Benchmark for YbRh2 (Fd-3m)

Volume. Calculations give 17.31 Å³/atom with r²SCAN. Measurements give 17.10 Å³/atom (diffraction).

Lattice constant a. Calculations give 7.408 Å with PBEsol. Experiment gives 7.432 Å (powder X-ray diffraction).